Simulation summary

Q: What does DFT-r2SCAN give for a (010)-oriented PtNiSi₂ surface in Pmc2₁ (11.5 Å thick layer)?
A: The work function is 4.70 eV.

Q: What does rev-vdW-DF2 give for a neutral vacancy on the Te sublattice (6-fold site) in PbGe₂SeTe₂ in P3m1 (24-atom supercell, referenced to the pure elements)?
A: The formation energy is 2.34 eV.

Task: estimate the DFT-PBE result for a neutral O vacancy (4-fold site) in La2O3 in P-3m1 (under -1% of biaxial strain in the (0001) plane, 30-atom cell, La-rich) (remark: doubtful: it includes the strain energy of another functional's geometry).
Answer: formation energy 0.77 eV

Task: estimate the DFT-PBE result for a Mg substitutional on In (site 1 of 2) in ordered In₀.₅Ga₀.₅P in P3m1 (1 of 8 replaced) (remark: doubtful: it includes the strain energy of another functional's geometry).
Answer: substitution energy 0.08 eV

Task: estimate the DFT-PBE result for a (110)-oriented NaCl-type BaO surface (9.8 Å thick layer).
Answer: ionization potential 2.62 eV
In the lab, BaO (Fm-3m) shows an ionisation energy of 5 eV (photoemission threshold).

Task: estimate the DFT-PBE result for B32 NaTl.
Answer: lattice constant a 7.687 Å, density 6.649 g/cm³, mean distance to the nearest neighbour 3.329 Å and shortest distance between two atoms 3.329 Å
In the lab, it shows a = 7.462 Å (diffraction).

Task: estimate the DFT-PBE result for the (001) surface of rock-salt ZnO in Fm-3m (14.9 Å film) (remark: doubtful: it includes the strain energy of another functional's geometry).
Answer: surface energy 0.48 J/m2

Task: estimate the DFT-PBE result for an O substitutional on N (site 1 of 8) in ordered Si₂.₅Ge₀.₅N₄ in Pm (1 of 16 replaced).
Answer: lattice constant a 7.792 Å, lattice constant b 2.954 Å, lattice constant c 7.890 Å, mean distance from the doped site to its 3 nearest neighbours 1.886 Å and change in volume per atom 1.767 %

Task: estimate the DFT-PBEsol result for a (100)-oriented SnSi₂CGe₂ surface in Imm2 (3.8 Å thick layer).
Answer: ionization potential 4.89 eV

Q: What does DFT-r2SCAN give for a (101̄0)-oriented Al₂S₃ surface in R3̄c (3.5 Å thick layer)?
A: The ionization potential is 6.55 eV.

Task: estimate the PET-OMat-S (machine-learned potential) result for the (100) surface plane of stishovite (SiO₂) (4.2 Å thick layer).
Answer: surface energy 0.95 J/m2
Experiment gives SiO2 (amorphous) a mean surface energy of 0.259 J/m² (296 K, surface in air, HF solution calorimetry).

Q: What does DFT-PBEsol give for RuVO₄ in Cmmm?
A: The volume is 10.0 Å³/atom.

Q: What does DFT (LDA) give for PdP₂ in C2/c?
A: The mean distance from P to its 4 nearest neighbours is 2.260 Å.

Q: What does optB88-vdW give for a sheet of HfPtSe2Te2 in Pm (2 layers)?
A: The calculated band gap is 0.00 eV.

Task: estimate the DFT-PBE result for the (10-11) surface of Mg in R-3m (11.0 Å film).
Answer: density of states within about 0.2 eV of the Fermi level 0.436 states/eV per atom

Task: estimate the MACE-MPA-0 (machine-learned potential) result for a (100)-oriented t-ZrO₂ surface (7.2 Å thick layer).
Answer: surface energy 0.81 J/m2
In experiments on ZrO2 (tetragonal, P42/nmc), the mean surface energy is 0.9 J/m² (powder, nanostructure, surface enthalpy, nanocrystalline, area from XRD crystallite size, oxide melt solution calorimetry).

Q: What does DFT-r2SCAN give for a Cl substitutional on S in ordered GeS₀.₅Se₀.₅ in Pmn2₁ (Cl doping level: 25%)?
A: The calculated widest gap near the Fermi level is 0.526 eV and the calculated gap between filled and empty levels is 0.000 eV.
As measured, undoped GeS0.5Se0.5 (alloy, Pnma) has a band gap of 1.28 eV (optical absorption).

Q: What does PET-OMat-S (machine-learned potential) give for FePtSi₂ in P2₁ (remark: without LO-TO splitting)?
A: The highest zone-center phonon is 377 cm-1.

Q: What does PBE+D3(BJ) give for a two-dimensional crystal of Hf₂TiSnS₈ in P2/m (2 monolayers)?
A: The mean distance to the nearest neighbour is 2.487 Å, the height between the outermost atoms is 8.939 Å and the mean spacing of the layers is 5.780 Å.

Task: estimate the DFT (LDA) result for a (010)-oriented Cd₂SiO₄ surface in Pbam (9.7 Å thick layer).
Answer: surface energy 1.48 J/m2

Task: estimate the SevenNet-0 (machine-learned potential) result for Cd₅HgSeTe₅ in P1.
Answer: volume 35.4 Å³/atom

Q: What does DFT-PBEsol give for TiHfCN in R3m?
A: The density of states within about 0.2 eV of the Fermi level is 0.306 states/eV per atom and the mean Fermi velocity is 6.546 10⁵ m/s.

Q: What does MACE-MPA-0 (machine-learned potential) give for IrCoGeSi in P2₁?
A: The volume is 12.9 Å³/atom.

Task: estimate the DFT-PBEsol result for an Al substitutional on Zn (site 2 of 2) in Zn₂GeSiN₄ in Pc (Al doping level: 25%).
Answer: lattice constant a 5.148 Å, lattice constant b 5.394 Å, lattice constant c 8.136 Å, mean distance from the doped site to its 4 nearest neighbours 1.926 Å and change in volume per atom 1.108 %